Q: What does MACE-MPA-0 (machine-learned potential) give for cubic InB3P4 (P-43m) (lattice parameters set to GaB3P4 values)?
A: The bulk modulus is 176 GPa.

As measured, GaAs (F-43m) has a bulk modulus of 74.9 GPa (300 K).
Q: What does DFT (r2SCAN) give for B1 gallium monoarsenide?
A: The bulk modulus is 86 GPa.

Measurements on Ni (Fm-3m) find a bulk modulus of 190 GPa (polycrystal, 300 K).
Task: estimate the DFT-PBEsol result for nickel (remark: doubtful).
Answer: bulk modulus 225 GPa

Task: estimate the PET-OMat-S (machine-learned potential) result for monoclinic TiVO4 (Pc).
Answer: bulk modulus 178 GPa

Task: estimate the DFT-PBEsol result for orthorhombic Na2GeO2 (P212121) (lattice parameters set to Na2SnO2 values).
Answer: bulk modulus 15 GPa

Task: estimate the DFT (LDA) result for rhombohedral BiSbSTe2 (R3m).
Answer: bulk modulus 40 GPa

Q: What does PET-OMAD-S (machine-learned potential) give for NaCl-type scandium monobismuthide?
A: The bulk modulus is 59 GPa.

Task: estimate the SevenNet-l3i5 (machine-learned potential) result for L12 Fe3Pd (Pm-3m).
Answer: bulk modulus 143 GPa

Task: estimate the MACE-MPA-0 (machine-learned potential) result for tetragonal BTaO4 (I41/amd).
Answer: bulk modulus 262 GPa

Q: What does PET-MAD-S 1.6 (machine-learned potential) give for Cs4ZnCl6 (Im-3m)?
A: The bulk modulus is 13 GPa.

Q: What does DFT (LDA) give for trigonal ZrSSe (P3m1)?
A: The bulk modulus is 39 GPa.

Task: estimate the DFT-PBEsol result for In2AsSb (P-4m2).
Answer: bulk modulus 50 GPa

Experiment gives unstrained BaTiO3 (cubic perovskite, Pm-3m) a bulk modulus of 200 GPa.
Task: estimate the PET-OMat-S (machine-learned potential) result for cubic barium metatitanate (Pm-3m) (lattice parameters set to BaTaO3 values).
Answer: bulk modulus 117 GPa

Task: estimate the DFT-PBEsol result for Ag3NbS4 (P-43m).
Answer: bulk modulus 30 GPa

Task: estimate the SevenNet-l3i5 (machine-learned potential) result for Li2LuInO4 (I-4m2).
Answer: bulk modulus 94 GPa

Task: estimate the PET-OMat-S+D3(BJ) (machine-learned potential) result for BiSb3S6 (R3m).
Answer: bulk modulus 36 GPa

Q: What does DFT-PBEsol give for hexagonal LiRuN (P63mc)?
A: The bulk modulus is 107 GPa.

Q: What does MACE-MPA-0 (machine-learned potential) give for Cs2ZrI6 (Fm-3m)?
A: The bulk modulus is 6 GPa.

When InN (wurtzite, P63mc) is measured, the bulk modulus is 125 GPa (X-ray diffraction).
Q: What does GFN1-xTB (tight binding) give for hexagonal indium mononitride (P63/mmc)?
A: The bulk modulus is 108 GPa.

In the lab, La2O3 (P-3m1) shows a bulk modulus of 113 GPa (A-type hexagonal).
Task: estimate the DFT-PBEsol result for hexagonal lanthanum sesquioxide.
Answer: bulk modulus 124 GPa

Q: What does PBE+D3(BJ) give for trigonal ordered Cd0.5Zn0.5Te (P3m1)?
A: The bulk modulus is 47 GPa.

Q: What does MACE-MPA-0 (machine-learned potential) give for MnCoFe6 (R-3m)?
A: The bulk modulus is 173 GPa.

When CaTiO3 (perovskite, Pnma) is measured, the bulk modulus is 177 GPa (adiabatic).
Q: What does DFT-PBEsol give for cubic calcium titanium trioxide (Pm-3m)?
A: The bulk modulus is 189 GPa.

Q: What does PBE+D3(BJ) give for rhombohedral Y2Te2S (R-3m)?
A: The bulk modulus is 32 GPa.

Q: What does optB88-vdW give for Pb2SeTe (R-3m)?
A: The bulk modulus is 46 GPa.

When NbSi2 (P6222) is measured, the bulk modulus is 191.5 GPa (single crystal, resonant ultrasound spectroscopy).
Task: estimate the MACE-MPA-0 (machine-learned potential) result for C40 niobium disilicide.
Answer: bulk modulus 229 GPa

Task: estimate the DFT-PBE result for tetragonal aluminum orthoniobate (I41/a).
Answer: bulk modulus 204 GPa

Q: What does PET-MAD-S 1.6 (machine-learned potential) give for trigonal MgHg2SeTe2 (P3m1)?
A: The bulk modulus is 40 GPa.

Experimentally, Rh (Fm-3m) has a bulk modulus of 264.78 GPa (298 K).
Task: estimate the AM05 result for elemental rhodium.
Answer: bulk modulus 299 GPa

Q: What does DFT-PBEsol give for tetragonal Mn2NiGaN (P4/mmm)?
A: The bulk modulus is 220 GPa.

Task: estimate the PBE+D3(BJ) result for trigonal GeSSe (P3m1).
Answer: bulk modulus 39 GPa

Task: estimate the revPBE+D3(BJ) result for tetragonal ordered In0.5Al0.5Sb (P-4m2).
Answer: bulk modulus 50 GPa